## Cd₃ZnS₂Se₂ (space group R3m)
HISS results
calculated smallest direct gap: 2.202 eV

## Ba₄Te₃S (space group Pm3̄m)
HSE12 results
calculated smallest direct gap: 2.692 eV

## CdZn₂STe₂ (space group I4̄m2), +3% uniaxial strain along [001], other dimensions held
HSE results
calculated smallest direct gap: 1.537 eV
energy relative to the unstrained cell: 5.248 meV/atom
uniaxial stress, positive in tension: 2.006 GPa

## NaAg₃HfS₄ (space group P4̄3m), +1.12% shear strain between [001] and [110]
HSE12s results
calculated smallest direct gap: 3.067 eV

## CaMg₂Sb₂ (space group P3̄m1)
HSE results
calculated smallest direct gap: 2.032 eV

## AlB₄N₅ (space group I4̄), at 4 GPa
DD-RSH-CAM results
calculated smallest direct gap: 6.945 eV

## Cs₂K₂Mg₄SbP₃ (space group I4mm)
WC results
calculated smallest direct gap: 1.227 eV

## NaCu₂VSe₄ (space group P4̄2m)
TM results
calculated smallest direct gap: 0.977 eV

## antifluorite Li₂Te, -1% biaxial strain in the (001) plane
HSE results
calculated smallest direct gap: 4.086 eV
energy relative to the unstrained cell: 0.794 meV/atom
mean in-plane stress, positive in tension: -0.565 GPa

## BaCaCu₂P₂ (space group P3̄m1)
HISS results
remark: doubtful
calculated smallest direct gap: 1.218 eV

## Cd₃ZnS₃Te (space group R3m)
LC-ωPBE results
calculated smallest direct gap: 6.486 eV
shear modulus (Hill average): 22.20 GPa
Young's modulus (Hill average): 59.99 GPa
elastic constant C11: 100.8 GPa
elastic constant C12: 49.86 GPa
elastic constant C13: 47.89 GPa

## Ba₃SrO₄ (space group Cmmm)
DSH results
calculated smallest direct gap: 4.811 eV

## MgGa₂GeN₄ (space group I4̄2m), -1.5% uniaxial strain along [001], other dimensions held
RS-DDH results
calculated smallest direct gap: 3.826 eV

## B1 AlN, -0.8% uniaxial strain along [111]
PBE0 results
calculated smallest direct gap: 8.052 eV
measured: AlN (F-43m): smallest direct gap = 5.93 eV (film, spectroscopic ellipsometry)

## Rb₂PdO₂ (space group Cmc2₁)
r2SCAN0 results
calculated smallest direct gap: 4.181 eV

## BaS3 (space group P-421m), +0.5% biaxial strain in the (001) plane
revPBE0 results
calculated smallest direct gap: 3.305 eV
measured: BaS3 (P-421m): optical gap = 2.6 eV (give or take 0.1, at room temperature, from a Tauc plot of transmittance, on a polycrystalline film)